Simulation summary

According to r2SCAN, Zn$_{4}$STe$_{3}$ (space group I$\bar{4}$2m) has a hole effective mass m$_{h}$* harmonically averaged over directions of 0.267 mₑ.

According to PET-OMat-S (machine-learned potential), MgGeTe$_{2}$ (space group R$\bar{3}$m) has a G$_{VRH}$ of 26.69 GPa, a Young's modulus (Voigt–Reuss–Hill average) of 67.25 GPa, an elastic stiffness coefficient c$_{11}$ of 82.72 GPa, an elastic stiffness coefficient c$_{12}$ of 25.17 GPa, an elastic stiffness coefficient c$_{13}$ of 32.20 GPa and an elastic stiffness coefficient c$_{33}$ of 75.47 GPa.

According to LC-ωPBE, Ge$_{2}$Sn$_{3}$ (space group R3m) (biaxially strained by +1.5% in the (0001) plane) has an E(ε) − E(0) of 6.970 meV per atom and a mean in-plane stress σ$_{∥}$ (positive = tensile) of 2.630 GPa.

According to r2SCAN, Zn$_{3}$STe$_{2}$ (space group C222) has a calculated energy gap of 0.80 eV.

According to HSE06, Ca$_{2}$FeO$_{3}$ (space group Immm) (remark: doubtful) has a mean atomic volume of 13.0 Å³ per atom.

According to PBEsol, CuRhO2 (space group C2/m) has a bulk modulus B of 187 GPa.

At the vdW-DF level, MgSc2C (space group R-3m) shows a mean atomic volume of 19.8 Å³ per atom.

At the r2SCAN level, ZrSi2CGe2 (space group Imm2) (+3% biaxial strain in the (100) plane, other dimensions held) shows a calculated energy gap of 0.00 eV.

At the rev-vdW-DF2 level, S (space group Cmme) (remark: without LO-TO splitting) shows a highest optical phonon frequency at Γ of 710 cm-1. Measurements on S (Fddd) find a highest zone-centre phonon of 477 cm⁻¹ (the highest of the modes with A_g symmetry, below 20 K, by vibrational spectroscopy).

At the r2SCAN level, K$_{2}$ZrTaO$_{6}$ (space group Fm$\bar{3}$m) (remark: doubtful) shows an electron-phonon coupling parameter of 0.133 and an average distance an electron travels between collisions at 300 K of 5.947 nm.

At the MACE-MPA-0+D3(BJ) (machine-learned potential) level, Ba$_{2}$TlO$_{3}$Br (space group P4/nmm) shows an enthalpy of formation of -2.14 eV/atom.

At the r2SCAN level, Ga$_{4}$NP$_{2}$As (space group Cm) (biaxially strained by +1.2% in the (001) plane) (remark: doubtful: the gap is so narrow that the bands may be crossed or inverted) shows a calculated energy gap of 0.03 eV.

According to r2SCAN, K$_{4}$Ba$_{4}$As$_{3}$P (space group P$\bar{4}$3m) has a mean atomic volume of 39.0 Å³ per atom.

At the PBEsol level, Cs4I3F (space group Pm-3m) shows an electron effective mass m* of 0.37 mₑ.

At the PBEsol level, Ge$_{6}$SiC (space group R3m) (under uniaxial strain of -0.5% in the [0001] direction) shows a mean atomic volume of 19.6 Å³ per atom.

At the PET-OMAD-S+D3(BJ) (machine-learned potential) level, CdSiN$_{2}$ (space group I$\bar{4}$2d) shows a frequency of the lowest Γ-point optical mode (negative values denote imaginary frequencies) of 104.4 cm-1, an average lattice thermal conductivity at 300 K of 25.43 W/(m K), a κ$_{L}$ perpendicular to c at 300 K of 26.59 W/(m K), a c-axis lattice thermal conductivity at 300 K of 23.09 W/(m K) and an isotopically pure lattice thermal conductivity κ$_{pure}$ at 300 K, averaged over x, y and z of 26.86 W/(m K).

According to mBJ, In$_{2}$GaAlSb$_{3}$As (space group P1) (biaxially strained by +1% in the (001) plane) has a calculated energy gap of 0.69 eV.

According to LDA, Sb$_{4}$Se$_{4}$BrCl$_{3}$ (space group P3m1) (under uniaxial strain of -2.4% in the [1$\bar{1}$00] direction) has a calculated energy gap of 0.84 eV.

At the WC level, SiSO (space group I2$_{1}$2$_{1}$2$_{1}$) (remark: doubtful: the cell and its end members may not have kept one structure) shows an energy of mixing ΔE$_{mix}$ (reference states: SiS$_{2}$ and SiO$_{2}$, both in space group I$\bar{4}$2d) of 102.6 meV per atom.

According to HSE06, ZrPd$_{2}$Au (space group I4/mmm) (under 5 GPa) (remark: without LO-TO splitting) has a highest optical phonon frequency at Γ of 187 cm-1.

At the HSE06 level, AgAlO2 (space group P63/mmc) (+0.75% uniaxial strain along [1-100]) shows a calculated energy gap of 2.88 eV. Experimentally, unstrained AgAlO2 (β, cristobalite type) has a band gap of 2.95 eV.

According to PET-MAD-S 1.6 (machine-learned potential), Cs$_{4}$Br$_{3}$I (space group Cmmm) has an enthalpy of formation of -2.07 eV/atom.

At the r2SCAN level, Ag$_{3}$Zn$_{2}$Al (space group Cmmm) (remark: doubtful: two programs disagree under PBEsol) shows a cell length a of 4.481 angstrom, a unit-cell parameter b of 13.44 angstrom and a lattice constant c of 3.118 angstrom.

According to vdW-DF3-opt2, CaAl2S4 (space group R-3m) (+3% shear strain between [1-100] and [0001]) has a calculated energy gap of 1.55 eV. In experiments on unstrained CaAl2S4 (Fddd), the band gap is 4.63 eV (single crystal, 300 K, optical energy gap).